First-principles data

With r2SCAN+rVV10, we obtain for rutile-type SiO₂ (at 2.5 gigapascals) a calculated band gap of 6.66 eV. Experimentally, SiO2 (P42/mnm) at ambient pressure has an optical gap of 8.75 eV (single crystal, 290 K, optical absorption threshold). Calculations on monoclinic gold tin antimonide (Au₃Sn₂Sb₂) in Cm with DFT (PBEsol) yield a density of states within about 0.2 eV of the Fermi level of 0.406 states/eV per atom. Calculations on hexagonal-diamond Ge ((0001)-plane biaxial strain: +3.6%) with GFN1-xTB (tight binding) yield a volume of 25.6 Å³/atom. Measurements on unstrained Ge (Fd-3m) find a volume of 22.63 Å³/atom (298 K, diffraction). With DFT-LDA, we obtain for NaI in Fm-3m (+2.4% biaxial strain in the (110) plane) an energy relative to the unstrained cell of 4.083 meV/atom and a mean in-plane stress, positive in tension of 0.865 GPa. With DFT (PBE), we obtain for tetragonal lithium beryllium arsenide (LiBeAs) in P4/nmm ((110)-plane biaxial strain: +0.75%) a lowest optical phonon at the zone centre (negative if imaginary) of 108.8 cm⁻¹, a mean electronic relative permittivity of 9.272 and a long-wavelength refractive index (mean over directions) of 3.045. Calculations on cubic AuNi₂Sn intermetallic in Fm3̄m with SevenNet-l3i5 (machine-learned potential) yield an elastic constant C11 of 138.5 GPa, an elastic constant C12 of 151.4 GPa and an elastic constant C44 of 37.87 GPa. With MACE-MPA-0+D3(BJ) (machine-learned potential), we obtain for M'-YTaO₄ (uniaxial [100] strain of +0.8%) an energy relative to the unstrained cell of 0.587 meV/atom and a uniaxial stress, positive in tension of 1.888 GPa. With DFT (PBEsol), we obtain for trigonal HgCd₂S₂Se in P3m1 (under +4.5% shear between [0001] and [112̄0]) a mean distance to the nearest neighbour of 2.553 Å, a shortest distance from S to its first shell of neighbours of 2.536 Å and a longest distance from S to its first shell of neighbours of 2.549 Å. Calculations on CO2 in P6222 with r2SCAN meta-GGA yield a volume of 8.1 Å³/atom. Experimentally, CO2 (Pa-3) has a volume of 14.82 Å³/atom (150 K, diffraction). Calculations on tetragonal SiZr₂TiO₈ in I4̄ with SevenNet-0 (machine-learned potential) yield an elastic constant C44 of 38.74 GPa. Calculations on hexagonal KNa₃EuSn₆ intermetallic in P6₃/mmc with PBE+U yield an energy of formation of -0.29 eV/atom. With DFT (PBEsol), we obtain for rhombohedral scandium aluminum oxide (ScAlO₃) in R3̄ (R3 chemical order, 36% hetero-pairs) a mean electron mass of 2.09 m_e. Calculations on rhombohedral ordered GeS₀.₅Te₀.₅ in R3m (ε_biax = +1.5% in the (101̄0) plane, all other strains zero) with HSE06@PBE yield a calculated smallest direct gap of 0.667 eV. Calculations on monoclinic ordered SnS₀.₅Se₀.₂₅Te₀.₂₅ in C2/m with r2SCAN meta-GGA yield a shortest distance from Te to its first shell of neighbours of 3.091 Å and a longest distance from Te to its first shell of neighbours of 3.133 Å. With SCAN, we obtain for trigonal barium gallium hydride (BaGa₂H₂) in P3̄m1 a volume of 17.6 Å³/atom. Measurements on BaGa2H2 (P-3m1) find a volume of 17.40 Å³/atom (diffraction). With DFT (PBEsol), we obtain for Ni2Ge in P63/mmc a volume of 11.4 Å³/atom. Calculations on Nb in Im-3m with DFT (PBE) yield a volume of 18.3 Å³/atom. Experiment gives it a volume of 18.07 Å³/atom (diffraction). Calculations on Ti4C3N in Pm-3m with WC yield a density of states within about 0.2 eV of the Fermi level of 0.222 states/eV per atom. With DFT (PBEsol), we obtain for orthorhombic tantalum niobium nitride (TaNb₂N₃) in Immm (at 2 gigapascals) a density of states within about 0.2 eV of the Fermi level of 0.458 states/eV per atom. Calculations on CuAu-type In₀.₅Ga₀.₅P (uniaxial [110] strain of +1.5%) with GW (G₀W₀@PBE) yield a calculated smallest direct gap of 1.616 eV. In experiments on unstrained In0.5Ga0.5P (alloy, F-43m), the band gap is 1.9 eV (295 K). Calculations on Hf2MoCN2 in P-3m1 with DFT (PBE) yield a volume of 11.4 Å³/atom. Calculations on monoclinic CoRu₃GeSi₃ in Pm with WC (remark: doubtful: it includes the strain energy of another functional's geometry) yield an energy of formation of -0.48 eV/atom. With DFT (PBEsol), we obtain for a two-dimensional structure of ordered InTe₀.₅Se₀.₅ (uniaxial strain εyy = -2%, y in-plane and ⊥ shortest lattice vector) (remark: doubtful) an ionization energy of 5.15 eV. Calculations on orthorhombic magnesium cadmium oxide (MgCd₂O₃) in Cmc2₁ with DFT (PBE) yield a volume of 15.3 Å³/atom. Calculations on TiTaW2N4 in P2/m (at 2.5 GPa) with LAK yield a density of states within about 0.2 eV of the Fermi level of 0.504 states/eV per atom. With PET-MAD-S 1.6 (machine-learned potential), we obtain for monoclinic Ge₂Sb₂S₅ in Cm a volume of 25.0 Å³/atom. Calculations on a two-dimensional structure of ordered ZrS₁.₅Se₀.₅ with HSE06@PBE yield a calculated band gap of 1.85 eV. With DFT (PBEsol), we obtain for hexagonal GdNi₅ intermetallic in P6/mmm a density of states within about 0.2 eV of the Fermi level of 1.078 states/eV per atom and a spin polarisation near the Fermi level of -15.11 %. Calculations on trigonal Ge₅Sn in P3m1 with DFT (PBEsol) yield a density of 5.369 g/cm³, a mean distance to the nearest neighbour of 2.489 Å, a lattice constant a of 4.124 Å, a lattice constant c of 10.12 Å and a mean distance from the Sn site to its 4 nearest neighbours of 2.594 Å. With PBEsol+D3, we obtain for rhombohedral potassium cadmium phosphide (K₄CdP₂) in R3̄m a calculated band gap of 0.86 eV. With DFT (PBE), we obtain for monoclinic Cu₂GeO₂ in C2/c a density of 5.760 g/cm³, a mean distance to the nearest neighbour of 1.913 Å, a lattice constant a of 7.744 Å, a lattice constant b of 8.127 Å, a lattice constant c of 5.550 Å and a β of the conventional cell of 130.1 °. Calculations on BaSb2 in P21/m (-1.5% uniaxial strain along [010]) with DFT (PBE) yield a lattice constant a of 5.274 Å, a lattice constant b of 4.393 Å, a lattice constant c of 9.551 Å, a density of 5.826 g/cm³, a mean distance to the nearest neighbour of 3.148 Å and a shortest distance from Ba to its first shell of neighbours of 3.570 Å.